compound  space group  theory  remark  calculated band gap [eV]  expt.
Li2W2O7  I4/mmm  r2SCAN+D4  -  1.50  Li2W2O7 (P-1): optical gap = 4.03 eV (powder, absorption onset in UV-Vis diffuse reflectance)
TlCd8Rh15O32  R-3m, no. 166  DFT-HSE06  -  2.22  -
Ca2CuZn2P3  P63/mmc, no. 194  DFT-HSE06  -  0.88  -
Li4Re4O7SF16  Pm, no. 6  DFT-HSE06  -  2.85  -
CsPd3Te2  R-3m, no. 166  r2SCAN+rVV10  -  0.00  -
Tl2Cu2GeS4  P2/c, no. 13  DD-r2SCANH with spin-orbit coupling  -  1.27  -
zirconium nitride fluoride (ZrNF)  Fmmm, no. 69  r2SCAN+rVV10  -  1.96  -
K2Be3S4  P-4m2, no. 115  DFT-HSE06  -  3.35  -
YSb2O4Cl  P4/mmm, no. 123  r2SCAN+rVV10  -  1.16  -
YAgTe2  Pnma, no. 62  DFT-HSE06  -  1.75  -
ZnIr2Se4  P-3m1, no. 164  DFT-HSE06  -  0.53  -
cesium hexabromoselenate (Cs2SeBr6)  Fm-3m, no. 225  DD-r2SCANH with spin-orbit coupling  -  3.06  -
Ba2AuI2  R-3m, no. 166  rev-vdW-DF2  -  0.00  -
AcTh3N5  P3m1, no. 156  DFT-HSE06  -  1.28  -
CsCu3S2  P-3m1  DFT-HSE06  -  2.59  -
CsPt2Ge2  Fmmm, no. 69  DFT-PBE  -  0.00  -
LaBe3N3  Pm-3n, no. 223  DFT-HSE06  -  2.69  -
ZnBe2N2  R-3m, no. 166  DFT-HSE06  -  1.72  -
rhombohedral samarium orthoaluminate  -  DFT-HSE06  4f levels left out  6.33  -
sodium hydroxide (NaOH)  Pbcm, no. 57  DFT-r2SCAN  -  4.33  -
Hf2N2S  Immm, no. 71  DFT-HSE06  -  3.20  -
CsZnScTe3  Cmcm, no. 63  r2SCAN+rVV10  -  1.24  -
Pr2Sm2O4Se3  Amm2, no. 38  DFT-HSE06  4f levels left out  2.23  -
Ta2NbCl7  I4/mmm, no. 139  DFT-HSE06  -  1.21  -
ScGa3O6  R3, no. 146  DFT-HSE06  -  5.18  -
Na2SnSe2  Pnma, no. 62  DFT-HSE06  -  1.73  -
AgGaTeS  Cc, no. 9  r2SCAN+rVV10  -  1.09  -
strontium aluminate (SrAl2O4)  Pnma, no. 62  DD-r2SCANH with spin-orbit coupling  -  7.83  SrAl2O4 (P21): optical gap = 6.5 eV (onset of fundamental absorption in VUV spectra)
RbKCuP  Pbcm, no. 57  DFT-HSE06  -  1.93  -
rhombohedral calcium uranate  -  DFT-r2SCAN  -  2.51  -
BaPbO2  Pbcm, no. 57  DFT-HSE06  -  3.16  -
2H-silver cobalt oxide  P63/mmc, no. 194  DFT-HSE06  -  2.76  -